Within HSE, tetragonal ordered Mg0.25Zn0.75Se [I-42m] is found to have a theoretical least direct gap of 2.62 eV, a density of 4.65 g/cm³ and an energy above competing phases of 10 meV/atom.

Within r²SCAN, the (110) surface plane of tetragonal ordered CdSe0.5S0.5 [I-42d] is found to have an ionization energy of 6.1 eV.

Within HSEsol, RbAg7Mg16Al8Te32 [I-42m] is found to have a magnetic moment of 0.0 μB per atom.

Ta3O2 [P4/mmm] was studied in r²SCAN, where its magnetic moment equals 0.0 μB per atom.

The (-111) surface plane of triclinic Zr13Zn2 [P-1] was studied in r²SCAN, where its surface energy equals 1.8 J/m².

Within r²SCAN, monoclinic PbTi2O6 [C2/m] is found to have a shear modulus of 65 GPa and a Young's modulus of 173 GPa.

Within r²SCAN, LiY3Zn2 [P-3m1] is found to have a magnetic moment of 0.0 μB per atom.

Within r²SCAN, tetragonal Ag2BeSiSe4 [I-4] is found to have a formation energy of -0.5 eV per atom.

Within an optimally tuned hybrid with spin-orbit coupling, monoclinic CaGeSe2 [Pm] is found to have a theoretical band gap of 1.1 eV.

Within HSE, tetragonal ordered CdTe0.2S0.8 [I-4m2] is found to have a theoretical least direct gap of 1.43 eV and a theoretical band gap with spin-orbit coupling of 1.21 eV. Experiment gives CdTe0.2S0.8 (alloy) an optical gap of 2.0 eV (film, direct allowed transition, Tauc plot). Experiment gives CdTe0.2S0.8 (alloy, wurtzite, P63mc) an optical gap of 2.0 eV (film, direct allowed transition, optical transmission).

Within r²SCAN+rVV10, hexagonal FeNb4Se8 [P63/mmc] is found to have a formation energy of -1.0 eV per atom.

monoclinic In24MoAs7Te24 [Cm] was studied in r²SCAN+rVV10, where its density equals 5.79 g/cm³, its energy above competing phases equals 79 meV/atom and its cohesive energy equals 3.03 eV/atom.

The (100) surface plane of orthorhombic calcium manganate [Pnma] was studied in r²SCAN, where its surface energy equals 1.4 J/m².

BaCo2Nb2O8 [I41/acd] was studied in r²SCAN+U, where its formation energy equals -2.5 eV per atom.

tetragonal TaPd [P4/nmm] was studied in GGA-PBEsol, where its volume equals 16 Å³ per atom.

příbramite (CuSbSe2) [Pnma] was studied in HSE, where its theoretical least direct gap equals 1.28 eV.

orthorhombic magnesium selenate [Cmcm] was studied in HSE, where its theoretical band gap equals 5.3 eV.

Within LDA, monoclinic hafnium tritelluride [P21/m] is found to have a shear modulus of 22 GPa and a Young's modulus of 56 GPa.

tetragonal MoGeSi [P4/nmm] was studied in r²SCAN, harmonic, where its lowest optical phonon at Γ (negative if imaginary) by r2SCAN equals 141 cm⁻¹, its highest phonon at Γ without the LO shift by r2SCAN equals 486 cm⁻¹, its lowest phonon among the waves that double the cell (negative if imaginary) by r2SCAN equals 88 cm⁻¹, its most imaginary phonon (negative, or 0 if there is none) by r2SCAN equals 0 cm⁻¹, its top of the phonon spectrum by r2SCAN equals 541 cm⁻¹ and its mean phonon frequency by r2SCAN equals 258 cm⁻¹.

orthorhombic ordered SiSe0.75S0.25 [Pmn21] was studied in HSE, where its theoretical least direct gap equals 0.61 eV, its theoretical band gap with spin-orbit coupling equals 0.56 eV, its density equals 3.81 g/cm³ and its energy above competing phases equals 567 meV/atom.

Within r²SCAN, He_{i} in orthorhombic ordered TiGe0.5Si1.5 [C2221] is found to have a binding energy of one added He atom of -3.67 eV, a volume that one added He atom takes up of 10.0 Å³ and a change of the cell's net moment with one He atom added of 0.00 μB.

Within r²SCAN, monoclinic Ga4Al2O9 [C2/m] is found to have a magnetic moment of 0.0 μB per atom.

InGaSeS [P-3m1] was studied in r²SCAN+rVV10, where its magnetic moment equals 0.0 μB per atom.

The (0001) surface plane of hexagonal Nb2Co3Ga [P63/mmc] was studied in r²SCAN, where its surface energy equals 2.4 J/m².

Within r²SCAN+rVV10, monoclinic hexaiodobenzene [P21/c] is found to have a bulk modulus of 16 GPa. As measured, it has a bulk modulus of 10.3 GPa (high-pressure powder X-ray diffraction).

Within HSE, Rb2Mo3O10 [C2/c] is found to have a magnetic moment of 0.0 μB per atom.

The (001) surface plane of monoclinic CoIr2Te6 [C2/m] (without spin polarization) was studied in r²SCAN, where its work function equals 5.1 eV.

Within r²SCAN, the (100) surface plane of xenotime-type ErAsO4 (remark: 4f levels left out) is found to have an ionization energy of 7.8 eV.

Within the study of adsorption in HSE06 (starting from r²SCAN's structures), the (100) surface plane of tetragonal LuZr5Ge4 [P4/m] is found to have an adsorption energy of CO by HSE06 of -2.877 eV.

hexagonal Gd2Re3Os [P63/mmc] was studied in r²SCAN, where its density equals 15.84 g/cm³, its energy above competing phases equals 0 meV/atom, its cohesive energy equals 6.64 eV/atom and its states at Fermi level equals 0.89 per eV per atom.

Within GGA-PBEsol, indium vanadate-I is found to have a formation energy of -2.1 eV per atom.

Within HSE, orthorhombic PbAl2O5 [Cmcm] is found to have a theoretical band gap of 2.9 eV.